{"formula": "RbBa₃Zr₄O₁₂", "sg": "#229", "xc": "r²SCAN", "remark": "the magnetic order is undecided", "maximum local magnetic moment [μB]": 0.09, "saturation magnetisation μ_0M_s [T]": 0.04, "absolute spin polarisation at the Fermi level [%]": 79, "energy gain of the FM state over the most stable alternative spin configuration [meV per magnetic atom]": 2}
{"formula": "Fe₅Rh₄Al", "sg": "#38", "xc": "r²SCAN", "maximum local magnetic moment [μB]": 3.41, "saturation magnetisation μ_0M_s [T]": 1.65, "absolute spin polarisation at the Fermi level [%]": 34, "energy gain of the FM state over the most stable alternative spin configuration [meV per magnetic atom]": 38}
{"formula": "FeNi₂", "sg": "#71", "xc": "r²SCAN", "maximum local magnetic moment [μB]": 3.03, "saturation magnetisation μ_0M_s [T]": 1.50, "absolute spin polarisation at the Fermi level [%]": 55, "energy gain of the FM state over the most stable alternative spin configuration [meV per magnetic atom]": 61, "expt.": "FeNi2 (alloy, Fm-3m): saturation moment per atom = 1.444 μB (2 K, SQUID)"}
{"formula": "CsSc₄RuS₄", "sg": "#166", "xc": "r²SCAN", "remark": "the magnetic order is undecided", "maximum local magnetic moment [μB]": 0.50, "saturation magnetisation μ_0M_s [T]": 0.02, "absolute spin polarisation at the Fermi level [%]": 3, "energy gain of the FM state over the most stable alternative spin configuration [meV per magnetic atom]": 0.0}
{"formula": "Cu(HCO₃)(NO₃)", "sg": "#31", "xc": "r2SCAN+U+rVV10", "maximum local magnetic moment [μB]": 0.72, "saturation magnetisation μ_0M_s [T]": 0.00, "energy gain of the FM state over the most stable alternative spin configuration [meV per magnetic atom]": -14.9}
{"formula": "Ti₃₅VBeGe₃₅", "sg": "#1", "xc": "r²SCAN", "remark": "the magnetic order is undecided", "maximum local magnetic moment [μB]": 0.58, "saturation magnetisation μ_0M_s [T]": 0.00, "absolute spin polarisation at the Fermi level [%]": 0.00, "energy gain of the FM state over the most stable alternative spin configuration [meV per magnetic atom]": 0.0}
{"formula": "Mg₄AlTi₇O₁₆", "sg": "#2", "xc": "r2SCAN+U", "remark": "the magnetic order is undecided", "maximum local magnetic moment [μB]": 0.68, "saturation magnetisation μ_0M_s [T]": 0.04, "energy gain of the FM state over the most stable alternative spin configuration [meV per magnetic atom]": -2}
{"formula": "CsSc₁₉C₁₄", "sg": "#87", "xc": "r²SCAN", "maximum local magnetic moment [μB]": 0.12, "saturation magnetisation μ_0M_s [T]": 0.04, "absolute spin polarisation at the Fermi level [%]": 100}
{"formula": "HfMnSi", "sg": "#189", "xc": "r²SCAN", "maximum local magnetic moment [μB]": 3.11, "saturation magnetisation μ_0M_s [T]": 0.66, "absolute spin polarisation at the Fermi level [%]": 52, "energy gain of the FM state over the most stable alternative spin configuration [meV per magnetic atom]": 81.3}
{"formula": "Pd₂AlO₆", "sg": "#136", "xc": "r²SCAN", "maximum local magnetic moment [μB]": 0.15, "saturation magnetisation μ_0M_s [T]": 0.13, "absolute spin polarisation at the Fermi level [%]": 64, "energy gain of the FM state over the most stable alternative spin configuration [meV per magnetic atom]": 8}
{"formula": "Mn₃FeSb₄", "sg": "#164", "xc": "r²SCAN", "maximum local magnetic moment [μB]": 3.92, "saturation magnetisation μ_0M_s [T]": 0.97, "absolute spin polarisation at the Fermi level [%]": 40, "energy gain of the FM state over the most stable alternative spin configuration [meV per magnetic atom]": 47}
{"formula": "Sc3Sn", "sg": "P63/mmc", "xc": "r²SCAN", "maximum local magnetic moment [μB]": 0.57, "saturation magnetisation μ_0M_s [T]": 0.30, "absolute spin polarisation at the Fermi level [%]": 22, "energy gain of the FM state over the most stable alternative spin configuration [meV per magnetic atom]": 24}
{"formula": "LiGdSiO4", "sg": "Pnma", "xc": "r²SCAN", "remark": "the magnetic order is undecided", "maximum local magnetic moment [μB]": 6.85, "saturation magnetisation μ_0M_s [T]": 0.00, "energy gain of the FM state over the most stable alternative spin configuration [meV per magnetic atom]": 0.0}
{"formula": "Ti2Mn3Ge", "sg": "P63/mmc", "xc": "r²SCAN", "remark": "the magnetic order is undecided", "maximum local magnetic moment [μB]": 2.62, "saturation magnetisation μ_0M_s [T]": 0.14, "absolute spin polarisation at the Fermi level [%]": 29}
{"formula": "Ag₂₃SnTcSb₇O₃₂", "sg": "#5", "xc": "r²SCAN", "maximum local magnetic moment [μB]": 1.10, "saturation magnetisation μ_0M_s [T]": 0.01}
{"formula": "Ni₂FeS₃", "sg": "#44", "xc": "r²SCAN", "maximum local magnetic moment [μB]": 3.24, "saturation magnetisation μ_0M_s [T]": 0.24, "absolute spin polarisation at the Fermi level [%]": 51, "energy gain of the FM state over the most stable alternative spin configuration [meV per magnetic atom]": 30.6}
{"formula": "GaMoO₂", "sg": "#13", "xc": "r²SCAN", "maximum local magnetic moment [μB]": 0.43, "saturation magnetisation μ_0M_s [T]": 0.00, "absolute spin polarisation at the Fermi level [%]": 0.00}
{"formula": "LiScMg₇Zn", "sg": "#129", "xc": "r²SCAN", "remark": "the magnetic order is undecided", "maximum local magnetic moment [μB]": 0.35, "saturation magnetisation μ_0M_s [T]": 0.04, "absolute spin polarisation at the Fermi level [%]": 2, "energy gain of the FM state over the most stable alternative spin configuration [meV per magnetic atom]": 0.0}
{"formula": "MgCo₂Al₆O₁₂", "sg": "#141", "xc": "r2SCAN+U", "maximum local magnetic moment [μB]": 2.49, "saturation magnetisation μ_0M_s [T]": 0.00, "energy gain of the FM state over the most stable alternative spin configuration [meV per magnetic atom]": -7}
{"formula": "Hg8Ir8O27", "sg": "P-4m2", "xc": "r²SCAN", "maximum local magnetic moment [μB]": 0.44, "saturation magnetisation μ_0M_s [T]": 0.00, "absolute spin polarisation at the Fermi level [%]": 0.00, "energy gain of the FM state over the most stable alternative spin configuration [meV per magnetic atom]": -10}
{"formula": "KCr20S32", "sg": "C2/m", "xc": "r²SCAN", "remark": "the magnetic order is undecided", "maximum local magnetic moment [μB]": 2.78, "saturation magnetisation μ_0M_s [T]": 0.48, "absolute spin polarisation at the Fermi level [%]": 100, "energy gain of the FM state over the most stable alternative spin configuration [meV per magnetic atom]": 0.0}
{"formula": "TiZnSb", "sg": "P4/nmm", "xc": "r²SCAN", "remark": "the magnetic order is undecided", "maximum local magnetic moment [μB]": 0.27, "saturation magnetisation μ_0M_s [T]": 0.07, "absolute spin polarisation at the Fermi level [%]": 42, "energy gain of the FM state over the most stable alternative spin configuration [meV per magnetic atom]": 2}
{"formula": "Zn11Fe6Ti6O32", "sg": "R-3m", "xc": "r2SCAN+U", "maximum local magnetic moment [μB]": 3.97, "saturation magnetisation μ_0M_s [T]": 0.00, "energy gain of the FM state over the most stable alternative spin configuration [meV per magnetic atom]": -12}
{"formula": "PbBiMn₂AlO₈", "sg": "#12", "xc": "r2SCAN+U+rVV10", "maximum local magnetic moment [μB]": 2.62, "saturation magnetisation μ_0M_s [T]": 0.00, "energy gain of the FM state over the most stable alternative spin configuration [meV per magnetic atom]": -2}
{"formula": "Ni₄O₂(OH)₃F", "sg": "#10", "xc": "r2SCAN+U", "maximum local magnetic moment [μB]": 1.75, "saturation magnetisation μ_0M_s [T]": 0.21, "energy gain of the FM state over the most stable alternative spin configuration [meV per magnetic atom]": -54}
{"formula": "Th₂Tc₂CoNiSi₄", "sg": "#72", "xc": "r²SCAN", "maximum local magnetic moment [μB]": 0.92, "saturation magnetisation μ_0M_s [T]": 0.00, "absolute spin polarisation at the Fermi level [%]": 0.00, "energy gain of the FM state over the most stable alternative spin configuration [meV per magnetic atom]": -6}
{"formula": "Ti₂TcPd₅", "sg": "#47", "xc": "r²SCAN", "remark": "the magnetic order is undecided", "maximum local magnetic moment [μB]": 0.46, "saturation magnetisation μ_0M_s [T]": 0.00, "absolute spin polarisation at the Fermi level [%]": 0.00, "energy gain of the FM state over the most stable alternative spin configuration [meV per magnetic atom]": -4}
{"formula": "LiHg₃₀CmSe₈S₂₄", "sg": "#8", "xc": "r2SCAN+rVV10", "remark": "the magnetic order is undecided", "maximum local magnetic moment [μB]": 6.65, "saturation magnetisation μ_0M_s [T]": 0.05, "energy gain of the FM state over the most stable alternative spin configuration [meV per magnetic atom]": 0.0}
{"formula": "Pb₉Nb₈S₁₆F₁₈", "sg": "#147", "xc": "r²SCAN", "remark": "the magnetic order is undecided", "maximum local magnetic moment [μB]": 0.45, "saturation magnetisation μ_0M_s [T]": 0.08, "absolute spin polarisation at the Fermi level [%]": 78}
{"formula": "Mo3Ni3C", "sg": "Fd-3m", "xc": "r²SCAN", "remark": "the magnetic order is undecided", "maximum local magnetic moment [μB]": 0.20, "saturation magnetisation μ_0M_s [T]": 0.10, "absolute spin polarisation at the Fermi level [%]": 15, "energy gain of the FM state over the most stable alternative spin configuration [meV per magnetic atom]": 1}
{"formula": "Be2NiAl2GeO8", "sg": "Pmc21", "xc": "r2SCAN+U", "maximum local magnetic moment [μB]": 1.70, "saturation magnetisation μ_0M_s [T]": 0.00, "energy gain of the FM state over the most stable alternative spin configuration [meV per magnetic atom]": -2}
{"formula": "CaMnO4", "sg": "I41/amd", "xc": "r2SCAN+U", "maximum local magnetic moment [μB]": 0.89, "saturation magnetisation μ_0M_s [T]": 0.14, "energy gain of the FM state over the most stable alternative spin configuration [meV per magnetic atom]": 9}